Calculated properties

GGA-PBE predicts that WSn₂ (P6₂22, No. 180) (remark: doubtful: the gap is so narrow that the bands may be crossed or inverted) has a calculated smallest direct gap of 0.408 eV.
WC predicts that zinc blende SiSn has a formation energy of 0.1 eV/atom.
PW91 gives Zn₄GeSiO₈ (I4̄, No. 82) an electron effective mass of 0.29 m_e.
DFT-LDA predicts that TiZrGe₂ (Cmmm, No. 65) (at 5 GPa) (remark: doubtful) has a mean Fermi velocity of 3.478 10⁵ m/s.
GGA-PBEsol predicts that Hf₂N₂Se (P3̄m1, No. 164) has a hole mass (harmonic mean over directions) of 0.377 m_e, a shear modulus (Hill average) of 88.07 GPa, a Young's modulus (Hill average) of 225.6 GPa, an elastic constant C11 of 295.0 GPa and an elastic constant C12 of 149.0 GPa.
GGA-PBE predicts that Sr₂V₂Ir₄Ge₃ (Cmcm, No. 63) has a volume of 20 Å³/atom.
GFN1-xTB (tight binding) predicts that SnSi₁₁ (C2, No. 5) (remark: doubtful: the gap is so narrow that the bands may be inverted) has a hole mass (harmonic mean over directions) of 0.274 m_e.
r²SCAN gives Cd2Zn4S3Te3 (Cm) (+2% biaxial strain in the (001) plane) a calculated band gap of 1.1 eV.
MACE-MPA-0 (machine-learned potential) gives BaSrScTaO₆ (P4₂/mmc, No. 131) a formation energy of -3.3 eV/atom.
GGA-PBEsol predicts that Pt₄GeSi (C2/m, No. 12) has a formation energy of -0.6 eV/atom.
GGA-PBEsol gives IrPt₂PdSi₄ (Pm, No. 6) (-1.5% uniaxial strain along [010]) a volume of 15 Å³/atom.
r²SCAN predicts that RuPtPdNi (Pmmm, No. 47) (remark: doubtful: it includes the strain energy of another functional's geometry) has a formation energy of 0.2 eV/atom.
GGA-PBEsol predicts that CaPbHf₂O₆ (Amm2, No. 38) (at 10 GPa) has a volume of 13 Å³/atom.
GGA-PBEsol gives Al₂ScN₃ (P3m1, No. 156) (+1.5% uniaxial strain along [1-100]) an electron effective mass of 0.82 m_e.
PET-OMat-S (machine-learned potential) predicts that Sr2CdTeS6 (I4/m) has a volume of 26 Å³/atom.
Experimentally, unstrained HfGeTe4 (Cmc21) has a band gap of 0.6 eV (UV-vis-NIR absorption). HSE06@PBE gives HfGeTe4 (Cmc21) (+1.5% biaxial strain in the (010) plane, other dimensions held) a calculated band gap of 0.6 eV.
SCAN predicts that InGaAsP (Cm, No. 8) (-3% biaxial strain in the (010) plane, other dimensions held) has a hole mass (harmonic mean over directions) of 0.156 m_e.
GGA-PBEsol gives AlIn₃Sb₂N₂ (Cmm2, No. 35) (at 3 GPa) a density of states within about 0.2 eV of the Fermi level of 0.255 states/eV per atom.
optB88-vdW predicts that Sn4SiSe10 (P-3m1) has an elastic constant C33 of 28.27 GPa, an elastic constant C44 of 9.41 GPa and a Poisson's ratio (Hill average) of 0.265.
GGA-PBE predicts that WCu (P4/nmm, No. 129) has a formation energy of 0.3 eV/atom.
GGA-PBE gives MnCoNi6 (R-3m) a magnetic moment of 1.1 μB/atom.
DFT-LDA gives NbSi₃C₂Ge₂ (P3m1, No. 156) (at 2 GPa) a calculated band gap of 0.0 eV.
GGA-PBEsol predicts that NiCuAl2 (P4/mmm) (on the lattice of RuCuAl2) (remark: doubtful: differences from other cells or methods may come from unequal k-meshes, smearings or other settings; without LO-TO splitting) has a highest zone-center phonon of 316 cm-1.
Stillinger-Weber (force field) predicts that Zn₅Hg₂SeTe₆ (Imm2, No. 44) has a bulk modulus of 53 GPa.